DFT results

Q: What does r2SCAN+rVV10 give for GdZnGe (P63/mmc)?
A: The theoretical band gap is 0.00 eV.

Q: What does r2SCAN+rVV10 give for Au2BiSb3 (R-3)?
A: The magnetic moment is 0.00 μB/atom.

Q: What does r2SCAN meta-GGA give for La1 O6 Sr5 (131) (C2/m)?
A: The work function is 3.00 eV.

Task: estimate the HSE06 hybrid DFT result for Na2 O10 Sm2 Ti3 (I4/mmm).
Answer: density 5.28 g/cm³ and energy above competing phases 49 meV/atom

Q: What does r2SCAN meta-GGA give for Pb3 Tl1 Y2 (Amm2)?
A: The volume is 28.2 Å³/atom.

Task: estimate the HSE06 hybrid DFT result for Cu1 Na1 Te1 (P6$_{3}$/mmc).
Answer: theoretical band gap 1.69 eV

Q: What does HSE06 hybrid DFT give for Mo2SeS3 (P-6m2)?
A: The theoretical band gap is 1.23 eV.
Measurements on Mo2SeS3 (alloy, P63/mmc) find an optical gap of 1.79 eV (1 layer, photoluminescence).

Task: estimate the r2SCAN meta-GGA result for a neutral vacancy on the Ga sublattice in Ga1 Pd1 Y2 (P2$_{1}$/m) (Ga-rich conditions).
Answer: formation energy 1.73 eV

Q: What does r2SCAN+rVV10 give for Zr$_{2}$SnC MAX phase?
A: The magnetic moment is 0.00 μB/atom.

Task: estimate the r2SCAN meta-GGA result for Zr5Sn3Si (P63/mcm).
Answer: theoretical band gap 0.00 eV

Q: What does r2SCAN+U give for CrTiNbO6 (P42nm)?
A: The volume is 10.7 Å³/atom.

Task: estimate the a fit to the RPA's screening (on r2SCAN's bands) result for Ga1 La3 O6 (Cmc2$_{1}$).
Answer: inverse range of the screening 1.39 Å⁻¹

Task: estimate the HSE06 hybrid DFT result for Nb2Pd3Se8 (Pbam).
Answer: theoretical least direct gap 1.08 eV and theoretical band gap with spin-orbit coupling 1.00 eV

Task: estimate the r2SCAN+U result for B2 Fe1 La1 O6 (R-3).
Answer: theoretical least direct gap 2.92 eV and theoretical band gap with spin-orbit coupling 2.90 eV

Q: What does RPBE give for Mo3 Si3 W2 (Ibam)?
A: The adsorption energy of H by RPBE is -0.70 eV, the adsorption energy of N by RPBE is -1.34 eV and the adsorption energy of H less that of N by RPBE is 0.635 eV.

Task: estimate the r2SCAN meta-GGA result for Ga1 Mg2 Pt2 (001) (Immm).
Answer: work function 3.17 eV

Q: What does r2SCAN+rVV10 give for Pt2Au3 (R-3m)?
A: The volume is 16.3 Å³/atom.

Task: estimate the HSE06 hybrid DFT result for huntite-type YGa$_{3}$(BO$_{3}$)$_{4}$.
Answer: theoretical least direct gap 7.05 eV and theoretical band gap with spin-orbit coupling 6.77 eV

Q: What does r2SCAN+U give for FeAs3O9 (Cc)?
A: The bulk modulus is 49 GPa.

Q: What does G0W0@r2SCAN give for C1 Mg1 N2 (R-3m) (start: r²SCAN)?
A: The least direct gap by G0W0 from r2SCAN is 7.21 eV and the excess of the least direct gap over the band gap by G0W0 from r2SCAN is 0.48 eV.

Task: estimate the r2SCAN+rVV10 result for C2 Nb1 Ti3 Tl2 (01-11) (P3m1).
Answer: surface energy 2.16 J/m2

Task: estimate the HSE06 hybrid DFT result for I1 In1 S1 (Pmmn).
Answer: theoretical least direct gap 2.30 eV

Q: What does r2SCAN+rVV10 give for Ga1 Sc4 Te1 (P4/nmm)?
A: The volume is 21.9 Å³/atom.

Task: estimate the RPBE result for Ni2BiTe (P-6m2) (remark: on (0001)).
Answer: double layer's capacitance in RPBE 15.6 μF/cm² and potential of zero charge in RPBE -0.66 V

Task: estimate the r2SCAN+rVV10 result for ordered In$_{0.5}$Ga$_{0.5}$Br$_{2}$ (P2/c).
Answer: theoretical band gap 2.95 eV

Q: What does HSE06 hybrid DFT give for As1 In1?
A: The formation energy is -0.35 eV/atom.
As measured, it has a formation enthalpy of -13.5 kcal/mol (298 K).

Q: What does r2SCAN (on a learned potential's structures, which DFT didn't relax again where its forces were small, with any size correction from that potential's own relaxations) give for δ′-NbN (ion: N, by: vacancy, directions: 1)?
A: The migration barrier for N by vacancies along the easiest path is 3.46 eV.

Q: What does r2SCAN+rVV10 give for As1 S4 Sc5 (C2/m)?
A: The formation energy is -2.05 eV/atom.

Q: What does r2SCAN meta-GGA give for Al1 Gd7 Ni8 O16 (P-1)?
A: The density is 6.39 g/cm³, the energy above competing phases is 296 meV/atom and the cohesive energy is 5.87 eV/atom.

Q: What does r2SCAN meta-GGA give for the (110) surface of Mo2OsB2 (Pnnm)?
A: The work function is 4.67 eV.

Q: What does r2SCAN meta-GGA give for N2 Ti2 Y1 (Immm)?
A: The formation energy is -1.62 eV/atom.

Q: What does r2SCAN meta-GGA give for Al1 As1 Ga2 Se3 (Cm)?
A: The density is 4.62 g/cm³, the energy above competing phases is 26 meV/atom and the cohesive energy is 3.53 eV/atom.